Computed values

TaPd<sub>3</sub>TeSe<sub>7</sub> (Pm), -1.2% axial strain in the [001] direction by r2SCAN+D3(BJ) → atomic volume 21.7 Å3/atom
Ga<sub>2</sub>AgPd (P4/mmm) by DFT (PBEsol) → atomic volume 15.4 Å3/atom
GeO<sub>2</sub> (C2/m) by HSE06 hybrid DFT → atomic volume 21.9 Å3/atom [expt.: GeO2 (P42/mnm): volume 9.23 Å³/atom (diffraction)]
Cd<sub>6</sub>S<sub>5</sub>Te (R3), P = 3 GPa by DFT (PBEsol) → atomic volume 25.0 Å3/atom